Calculated properties

| Compound | Space group | Case | Method | Remark | Result | measured |
|---|---|---|---|---|---|---|
| rhombohedral Al2CdMgSc4 | R-3m, no. 166 | - | DFT-LDA | - | atomic volume 19 Å3/atom | - |
| hexagonal MoN3Ta2 | P-6m2, no. 187 | - | GGA-PBEsol | - | ρ_0λ within the basal plane 10.84 10⁻¹⁶ Ω m²; product of resistivity and electron mean free path along the c direction 16.06 10⁻¹⁶ Ω m²; Poisson's ratio (Voigt–Reuss–Hill average) 0.262; longitudinal wave velocity of the polycrystalline aggregate 6.942 km/s; polycrystalline shear wave velocity 3.942 km/s; Θ_D (elastic) 597.2 K | - |
| SiGe | R-3m | - | GGA-PBE | - | E_f 0.0 eV atom⁻¹ | - |
| tetragonal Mg3O4Zn | P4mm, no. 99 | - | DFT-LDA | doubtful: the gap is so narrow that the bands may be crossed or inverted | calculated E_gap 0.0 eV | - |
| orthorhombic Ba2BiO6Ta | Pmm2, no. 25 | - | HSE06@PBE | - | calculated E_gap 3.0 eV | Ba2BiO6Ta (R-3): band gap 3.2 eV (film, 40 nm, optical absorption) |
| Hf3S8Ti | - | atomically thin sheet, +1% equibiaxial in-plane strain | r²SCAN | - | EA 5.6 eV | - |
| rhombohedral GaInO6Zn3 | R3m, no. 160 | uniaxial [0001] strain of -1.5% | PET-MAD-S 1.6 (machine-learned potential) | - | atomic volume 12 Å3/atom | - |
| rhombohedral BiLi2NbO6 | R-3, no. 148 | +3% biaxial strain parallel to (0001) | GGA-PBE | - | strain perpendicular to the (0001) plane -2.902 % | - |
| monoclinic C8NbTa7 | C2/m, no. 12 | +1% biaxial strain parallel to (001) | PET-OMat-S (machine-learned potential) | - | atomic volume 11 Å3/atom | - |
| ZrSnSe4 | - | sheet, +2.4% uniaxial strain in its plane, at right angles to a shortest lattice vector | GGA-PBEsol | - | work function φ 5.8 eV | - |
| orthorhombic SiSn | Imm2, no. 44 | - | GGA-PBE | - | a 4.286 Å; unit-cell edge length b 7.422 Å; lattice parameter c 7.387 Å; density ρ 4.150 g cm⁻³; mean nearest-neighbour distance 2.501 Å | - |
| In2Ga3Al3N8 | Pm | +1% biaxial strain in the (100) plane, other dimensions held | GGA-PBEsol | - | hole eff. mass (directional harmonic avg.) 0.508 m₀; E(ε) − E(0) 2.821 meV atom⁻¹; half-trace of the in-plane stress tensor (compression negative) 3.893 GPa | - |
| Na2InScF6 | Fm-3m | - | PET-MAD-S 1.6 (machine-learned potential) | without LO-TO splitting | highest-frequency Γ mode without LO–TO splitting 514 cm⁻¹ | - |
| spinel magnesium gallate | Fd-3m, no. 227 | +1.5% biaxial strain parallel to (001) | PBE0@PBE | - | calculated direct gap E_g,dir 5.877 eV | - |
| tetragonal CrMoO6Sr2 | P4/mmm, no. 123 | - | GGA-PBE | not the ground state; doubtful | net magnetization 0.2 Bohr magnetons per atom | - |
| tetragonal scandium tantalate (ScTaO4) | P-4m2, no. 115 | at a pressure of 3 GPa | HSEsol | - | calculated direct gap E_g,dir 4.375 eV | - |
| Mn2Ti Laves phase | - | uniaxial [1-100] strain of +3% | GGA-PBE | - | average DOS within approximately ±0.4 eV of the Fermi level 1.271 states/eV per atom | - |
| orthorhombic AgFe5Ni4Pt2 | Pmm2, no. 25 | - | EAM (force field) | without LO-TO splitting | highest-frequency Γ mode without LO–TO splitting 280 cm⁻¹ | - |
| trigonal N8Nb4Ta3Zr | P3m1, no. 156 | -0.5% biaxial strain parallel to (0001) | r²SCAN | - | a 2.969 Å; lattice parameter c 22.45 Å; density ρ 10.82 g cm⁻³; mean nearest-neighbour distance 2.203 Å; minimum first-shell distance around Nb 2.172 Å; maximum distance from Nb to its first-shell neighbors 2.227 Å | - |
| Pb2ZrSnO6 | P4mm | at 7.5 GPa | SevenNet-l3i5 (machine-learned potential) | - | atomic volume 14 Å3/atom | - |
| monoclinic Fe2MnNi3 | P2/m, no. 10 | +3% biaxial strain parallel to (001) | MACE-MPA-0 (machine-learned potential) | - | atomic volume 12 Å3/atom | - |
| hexagonal ReS2Se2W | P-6m2, no. 187 | uniaxial [1-100] strain of +2% | DFT-LDA | - | calculated E_gap 0.0 eV | - |
| Nb2VRe | P2/m | +2% uniaxial strain along [010], other dimensions held | GGA-PBEsol | - | average DOS within approximately ±0.2 eV of the Fermi level 0.787 states/eV per atom; mean Fermi speed 4.824 10⁵ m/s; E(ε) − E(0) 6.826 meV atom⁻¹; axial stress under uniaxial loading (tensile positive) 6.724 GPa | - |
| SiGe3 | P-6m2 | -1% uniaxial strain along [1-100] | Tersoff (force field) | - | atomic volume 22 Å3/atom | - |